DFT results

## C10H16N2O2 (P-1, #2), at a pressure of 1 GPa
HSE06+D3 results
lattice constant a: 5.390 Å
lattice constant b: 6.634 Å
lattice constant c: 7.000 Å
density: 1.426 g/cm³
mean distance to the nearest neighbour: 1.087 Å
experiment: C10H16N2O2 (P-1): a = 5.706, b = 6.76, c = 7.077 Å (single crystal, 150 K, single-crystal X-ray diffraction, on the paper's own axes)

## CdAl4Sb4Se (R3m, #160)
hybrid DFT (HSE06) results
lattice constant a: 4.361 Å
lattice constant c: 53.33 Å
density: 4.461 g/cm³
mean distance to the nearest neighbour: 2.621 Å
shortest distance from Al to its first shell of neighbours: 2.412 Å
longest distance from Al to its first shell of neighbours: 2.680 Å

## silver aluminum selenide (AgAlSe2) (P42/m, #84)
hybrid DFT (HSE06) results
lattice constant a: 6.510 Å
lattice constant c: 6.151 Å
density: 3.730 g/cm³
mean distance to the nearest neighbour: 2.434 Å
experiment: AgAlSe2 (chalcopyrite, I-42d): density = 5.07 g/cm³ (X-ray)

## tantalum arsenide (TaAs) (I41md, #109)
DFT (r2SCAN) results
lattice constant a: 3.438 Å
lattice constant c: 11.74 Å
density: 12.24 g/cm³
mean distance to the nearest neighbour: 2.611 Å
shortest distance from Ta to its first shell of neighbours: 2.611 Å
longest distance from Ta to its first shell of neighbours: 2.618 Å
experiment: a = 3.438, c = 11.648 Å (tetragonal I4_1md, 300 K, synchrotron powder XRD)

## Ti2NbCo6Ni3 (R3m, #160), (11-20) in-plane biaxial strain of +1%
DFT (r2SCAN) results
lattice constant a: 5.104 Å
lattice constant c: 18.62 Å
density: 8.592 g/cm³
mean distance to the nearest neighbour: 2.446 Å
shortest distance from Ti to its first shell of neighbours: 2.491 Å
longest distance from Ti to its first shell of neighbours: 2.627 Å

## TiPt2S5Se (Cm), +1.5% uniaxial strain along [100]
r2SCAN+D3(BJ) results
lattice constant a: 12.98 Å
lattice constant b: 3.521 Å
lattice constant c: 7.955 Å
density: 6.396 g/cm³
mean distance to the nearest neighbour: 2.381 Å
shortest distance from Ti to its first shell of neighbours: 2.338 Å

## silicon diselenide (SiSe2) (Ibam, #72), at a pressure of 4 GPa
HSE06+D3 results
lattice constant a: 5.592 Å
lattice constant b: 8.916 Å
lattice constant c: 5.709 Å
density: 4.340 g/cm³
mean distance to the nearest neighbour: 2.258 Å
shortest distance from Si to its first shell of neighbours: 2.258 Å
experiment: SiSe2 (Ibam): a = 6.003 Å (quoted from Pearson's Handbook, on the paper's own axes); SiSe2 (Ibam) at ambient pressure: density = 3.65 g/cm³

## CsRbLa2O4 (P-6m2), -1% uniaxial strain along [1-100]
hybrid DFT (HSE06) results
lattice constant a: 3.716 Å
lattice constant c: 13.48 Å
density: 5.728 g/cm³
mean distance to the nearest neighbour: 2.599 Å
shortest distance from O to its first shell of neighbours: 2.447 Å
longest distance from O to its first shell of neighbours: 2.464 Å

## Sr3Cr2O8 (R-3m, #166), uniaxially strained by +1.5% along [0001]
DFT (r2SCAN) results
lattice constant a: 5.538 Å
lattice constant c: 20.56 Å
density: 4.513 g/cm³
mean distance to the nearest neighbour: 1.892 Å
shortest distance from O to its first shell of neighbours: 1.698 Å
longest distance from O to its first shell of neighbours: 1.712 Å
experiment: unstrained Sr3Cr2O8 (trigonal R-3m): a = 5.562, c = 20.221 Å (single crystal, earlier single-crystal diffraction)

## germanium tetrafluoride (GeF4) (Fdd2, #43)
rev-vdW-DF2 results
remark: doubtful
lattice constant a: 8.782 Å
lattice constant b: 16.77 Å
lattice constant c: 4.444 Å

## Zr2HfPdSi4 (Pm, #6), uniaxially strained by +3.6% along [100]
DFT (r2SCAN) results
lattice constant a: 5.341 Å
lattice constant b: 3.725 Å
lattice constant c: 6.921 Å
density: 7.005 g/cm³
mean distance to the nearest neighbour: 2.569 Å
shortest distance from Zr to its first shell of neighbours: 2.711 Å

## Sr2HfRuO6 (C2/m, #12), at a pressure of 10 GPa
DFT (r2SCAN) results
lattice constant a: 9.637 Å
lattice constant b: 5.547 Å
lattice constant c: 5.630 Å
density: 7.471 g/cm³
mean distance to the nearest neighbour: 2.073 Å
mean distance from the Ru site to its 6 nearest neighbours: 1.958 Å

## Co2Pt3Ni2 (R3m, #160)
DFT (PBEsol) results
lattice constant a: 2.644 Å
lattice constant c: 44.20 Å
density: 15.27 g/cm³
mean distance to the nearest neighbour: 2.538 Å

## V4Pd5Pt3 (C2, #5), (001) in-plane biaxial strain of +3%
DFT (r2SCAN) results
lattice constant a: 9.288 Å
lattice constant b: 8.578 Å
lattice constant c: 4.545 Å
density: 12.50 g/cm³
mean distance to the nearest neighbour: 2.639 Å
shortest distance from V to its first shell of neighbours: 2.626 Å

## Pd7Ni2Sn2Sb (P-3m1, #164)
DFT (r2SCAN) results
lattice constant a: 4.436 Å
lattice constant c: 10.91 Å
density: 10.91 g/cm³
mean distance to the nearest neighbour: 2.683 Å
shortest distance from Sn to its first shell of neighbours: 2.701 Å
longest distance from Sn to its first shell of neighbours: 3.191 Å

## TaWO5 (C2/c, #15)
DFT (r2SCAN) results
lattice constant a: 8.375 Å
lattice constant b: 6.366 Å
lattice constant c: 6.942 Å
density: 8.735 g/cm³
mean distance to the nearest neighbour: 1.922 Å
β of the conventional cell: 114.0 °

## MgAg5 (P-62m, #189)
DFT (r2SCAN) results
lattice constant a: 5.042 Å
lattice constant c: 4.743 Å
density: 8.964 g/cm³
mean distance to the nearest neighbour: 2.907 Å

## Ti2PtCuAl2 (P-6m2), -0.8% uniaxial strain along [1-100]
DFT (r2SCAN) results
lattice constant a: 4.322 Å
lattice constant c: 5.500 Å
density: 7.580 g/cm³
mean distance to the nearest neighbour: 2.575 Å
shortest distance from Al to its first shell of neighbours: 2.492 Å
longest distance from Al to its first shell of neighbours: 2.863 Å

## La2Ir3PdSi4 (P-4m2, #115)
DFT (PBEsol) results
lattice constant a: 4.206 Å
lattice constant c: 9.876 Å
density: 10.20 g/cm³
mean distance to the nearest neighbour: 2.583 Å

## InGaS3 (Cmc21, #36)
r2SCAN+D3(BJ) results
lattice constant a: 3.763 Å
lattice constant b: 19.20 Å
lattice constant c: 6.153 Å
density: 4.194 g/cm³
mean distance to the nearest neighbour: 2.327 Å
shortest distance from S to its first shell of neighbours: 2.230 Å
experiment: a = 3.811, b = 19.06, c = 6.194 Å (on the paper's own axes)

## 1T-vanadium ditelluride (P-3m1, #164), (0001) in-plane biaxial strain of +3%
rev-vdW-DF2 results
lattice constant a: 3.725 Å
lattice constant c: 6.349 Å
density: 6.662 g/cm³
mean distance to the nearest neighbour: 2.713 Å
shortest distance from Te to its first shell of neighbours: 2.713 Å
longest distance from Te to its first shell of neighbours: 2.713 Å
experiment: unstrained VTe2 (CdI2 type, P-3m1): a = 3.689, c = 6.405 Å

## Ga3Se2S (P3m1, #156), (0001) in-plane biaxial strain of -1.5%
HSE06+D3 results
lattice constant a: 3.647 Å
lattice constant c: 24.44 Å
density: 4.708 g/cm³
mean distance to the nearest neighbour: 2.399 Å
shortest distance from Ga to its first shell of neighbours: 2.346 Å
longest distance from Ga to its first shell of neighbours: 2.456 Å

## mercury sulfide (HgS) (P3m1, #156)
DFT (r2SCAN) results
lattice constant a: 4.200 Å
lattice constant c: 68.57 Å
density: 7.378 g/cm³
mean distance to the nearest neighbour: 2.571 Å
shortest distance from Hg to another atom: 2.570 Å
experiment: HgS (phase not stated): density = 7.73 g/cm³

## HfZrV2N4 (R3m, #160)
DFT (r2SCAN) results
lattice constant a: 3.117 Å
lattice constant c: 29.41 Å
density: 8.609 g/cm³
mean distance to the nearest neighbour: 2.145 Å

## C4H11NO2Te (Pmn21), at 3 GPa
r2SCAN+D3(BJ) results
lattice constant a: 7.990 Å
lattice constant b: 6.681 Å
lattice constant c: 5.472 Å
density: 2.646 g/cm³
mean distance to the nearest neighbour: 1.213 Å
shortest distance from H to its first shell of neighbours: 1.026 Å

## In6S7 (P21/m), -1.5% biaxial strain in the (010) plane
DFT (r2SCAN) results
lattice constant a: 9.030 Å
lattice constant b: 3.948 Å
lattice constant c: 17.11 Å
density: 5.082 g/cm³
mean distance to the nearest neighbour: 2.595 Å
shortest distance from In to its first shell of neighbours: 2.518 Å
experiment: In6S7 (P21/m): a = 9.088 Å (on the paper's own axes)

## Ba2MnB2O6 (R-3m, #166)
DFT (PBEsol) results
remark: not the ground state
lattice constant a: 5.383 Å
lattice constant c: 16.52 Å
density: 5.376 g/cm³
mean distance to the nearest neighbour: 1.707 Å

## D022 TaPd3, at a pressure of 5 GPa
DFT (r2SCAN) results
lattice constant a: 3.875 Å
lattice constant c: 7.959 Å
density: 13.90 g/cm³
mean distance to the nearest neighbour: 2.740 Å
shortest distance from Ta to its first shell of neighbours: 2.740 Å
longest distance from Ta to its first shell of neighbours: 2.777 Å
experiment: TaPd3 (D022, I4/mmm) at ambient pressure: a = 3.88, c = 7.978 Å

## ScAgHfS4 (Imma, #74), uniaxially strained by -1% along [010]
hybrid DFT (HSE06) results
lattice constant a: 7.530 Å
lattice constant b: 7.530 Å
lattice constant c: 10.79 Å
density: 4.988 g/cm³
mean distance to the nearest neighbour: 2.521 Å
shortest distance from Hf to its first shell of neighbours: 2.527 Å

## MnIrCoAl (P4/nmm, #129), uniaxially strained by +1.6% along [001]
DFT (PBEsol) results
lattice constant a: 4.120 Å
lattice constant c: 5.911 Å
density: 11.03 g/cm³
mean distance to the nearest neighbour: 2.523 Å
shortest distance from Al to its first shell of neighbours: 2.540 Å
longest distance from Al to its first shell of neighbours: 2.559 Å

## CaIrO3-type ferric oxide, (001) in-plane biaxial strain of -0.8%
DFT (r2SCAN) results
lattice constant a: 2.811 Å
lattice constant b: 9.328 Å
lattice constant c: 7.283 Å
density: 5.554 g/cm³
mean distance to the nearest neighbour: 1.997 Å
shortest distance from Fe to its first shell of neighbours: 1.995 Å
experiment: unstrained Fe2O3 (hematite, R-3c): density = 5200 kg/m³ (293 K)

## TiSiC2 (R3m, #160), ordered R3m structure with 25% unlike-atom pairs
DFT (r2SCAN) results
lattice constant a: 3.185 Å
lattice constant c: 31.99 Å
density: 3.545 g/cm³
mean distance to the nearest neighbour: 1.936 Å